{"formula": "Zr3ON", "sg": "R-3", "case": "(10-14) surface", "xc": "r2SCAN", "work function φ [eV]": 2.86}
{"formula": "SeO2", "sg": "I4/m", "experiment": "SeO2 (P42/mbc): volume 14.58 Å³/atom (139 K, diffraction)", "xc": "r2SCAN+rVV10", "atomic volume [Å3/atom]": 35.7}
{"formula": "Y4Hf6Ga2N5", "sg": "C2/m", "xc": "r2SCAN", "net magnetization [μB per atom]": 0.00}
{"formula": "Al2Ir2PtSbTa2V", "sg": "I-4m2", "xc": "r2SCAN", "atomic volume [Å3/atom]": 18.3}
{"formula": "KCu2Au3", "sg": "P6/mmm", "xc": "r2SCAN+rVV10", "modulus of rigidity [GPa]": 37, "elastic modulus (E) [GPa]": 99}
{"formula": "AlGe2NaP4", "sg": "Pc", "case": "(110) surface", "xc": "r2SCAN", "remark": "may be polar", "surface energy σ [J/m^2]": 0.58}
{"formula": "IrPdSi", "sg": "F-43m", "xc": "r2SCAN", "modulus of rigidity [GPa]": 84, "elastic modulus (E) [GPa]": 224}
{"formula": "FNSr2", "sg": "Pnma", "xc": "r2SCAN", "atomic volume [Å3/atom]": 18.7}
{"formula": "tau-B6Ni23", "case": "(100) surface, slab: large", "xc": "learned potential, on a structure that it relaxed and DFT didn't", "E_ads of H2O (MLIP energy and geometry, no DFT relaxation) [eV]": -0.66, "E_ads of NH3 (MLIP energy and geometry, no DFT relaxation) [eV]": -1.21, "MLIP adsorption energy difference (H2O minus NH3) on an MLIP-relaxed structure without DFT relaxation [eV]": 0.54}
{"formula": "Ca2NbO6Rh", "sg": "P2_1/c", "case": "(001) surface", "xc": "r2SCAN", "surface energy σ [J/m^2]": 1.44}
{"formula": "Mo3N6O6Sr3Y2", "sg": "Ia-3", "case": "Hf_{Y}", "xc": "the study of a defect in HSE06 (with r2SCAN's lattice and size correction)", "hafnium donor binding energy below the conduction band edge with the HSE06 hybrid functional [eV]": 0.53, "distance of the deepest charge transition level from the closer band edge, calculated with HSE06 [eV]": 0.53}
{"formula": "CrSi2", "sg": "I4/mmm", "experiment": "CrSi2 (P6222): shear modulus 147 GPa, Young's modulus 347 GPa", "xc": "r2SCAN", "modulus of rigidity [GPa]": 191, "elastic modulus (E) [GPa]": 442}
{"formula": "B3GeTa2", "sg": "Cmcm", "xc": "r2SCAN", "formation enthalpy [eV/atom]": -0.51}
{"formula": "Ti4Ge7TcF32", "sg": "Pm", "xc": "r2SCAN+U+rVV10", "formation enthalpy [eV/atom]": -2.77}
{"formula": "B4AsP3", "sg": "Pmn21", "xc": "r2SCAN+rVV10", "volumetric mass density [g/cm^3]": 3.62, "cohesive energy (E_coh) [eV/atom]": 5.25}
{"formula": "BeMg15O16", "sg": "R3m", "xc": "r2SCAN0", "atomic volume [Å3/atom]": 9.0}
{"formula": "Ba8Hf8O23(O2)", "sg": "Pmmm", "xc": "HSE06", "theoretical smallest direct gap [eV]": 5.10, "theoretical fundamental gap including spin–orbit effects [eV]": 4.86}
{"formula": "AlB2W2", "sg": "Cmmm", "case": "(130) surface", "xc": "r2SCAN", "work function φ [eV]": 4.86}
{"formula": "Mo3O14P4", "sg": "P-1", "case": "V_{Mo}^×", "xc": "r2SCAN", "vacancy-induced change in total magnetic moment [μ_B]": 3.69}
{"formula": "B4SiTa3", "sg": "P-6m2", "xc": "r2SCAN", "volumetric mass density [g/cm^3]": 11.78, "energy relative to competing phases [meV/atom]": 62, "cohesive energy (E_coh) [eV/atom]": 7.33, "N(EF) [per eV per atom]": 0.21}
{"formula": "CuLiO2", "sg": "C2/m", "xc": "r2SCAN+U", "net magnetization [μB per atom]": 0.00}
{"formula": "NaO4V2", "sg": "Pmmn", "xc": "r2SCAN+U", "remark": "the magnetic order is undecided", "maximum local moment m_max [μ_B]": 1.37, "magnetic polarization J [T]": 0.42, "energy of the lowest non-ferromagnetic order relative to the ferromagnetic state [meV per magnetic atom]": 0.0}
{"formula": "In", "sg": "Cmcm", "experiment": "In (A6, I4/mmm): shear modulus 3.68 GPa; In (I4/mmm): Young's modulus 10.8 GPa (annealed)", "xc": "r2SCAN+rVV10", "modulus of rigidity [GPa]": 12, "elastic modulus (E) [GPa]": 32}
{"formula": "Al3Fe3Nb2", "sg": "R-3m", "xc": "r2SCAN", "bulk modulus B [GPa]": 139}
{"formula": "As3OZr5", "sg": "P6_3/mcm", "xc": "r2SCAN", "weighted surface energy γ̄ (Wulff shape) [J/m^2]": 1.33, "largest {hkl} Wulff area fraction [%]": 49, "flatness of the Wulff polyhedron": 1.24, "crystal elongation from the Wulff construction": 1, "sphericity of the Wulff shape": 0.95, "nanoparticle formation energy (size 5 nm) [eV/atom]": -1.350}
{"formula": "Ag3Pt", "sg": "I4/mmm", "xc": "r2SCAN", "net magnetization [μB per atom]": 0.00}
{"formula": "AgNaSnTe2", "sg": "Pnma", "xc": "r2SCAN+rVV10", "formation enthalpy [eV/atom]": -0.46}
{"formula": "Cu4SbSn3", "sg": "P6_3/mmc", "xc": "r2SCAN+rVV10", "net magnetization [μB per atom]": 0.00}
{"formula": "ClO12P3Sr5", "sg": "P6_3/m", "case": "(10-12) surface", "xc": "r2SCAN", "surface energy σ [J/m^2]": 0.74}
{"formula": "OPb", "sg": "P4_2/mcm", "experiment": "OPb (tetragonal alpha-OPb, P4/nmm): band gap 1.9 eV (optical measurement)", "xc": "HSE06", "theoretical energy band gap [eV]": 1.08}
{"formula": "Fe16Li12O32Si", "sg": "P-43m", "xc": "r2SCAN+U", "atomic volume [Å3/atom]": 9.6}
{"formula": "Ti2TcFe", "sg": "P4/mmm", "case": "(111) surface", "xc": "r2SCAN", "surface energy σ [J/m^2]": 2.63}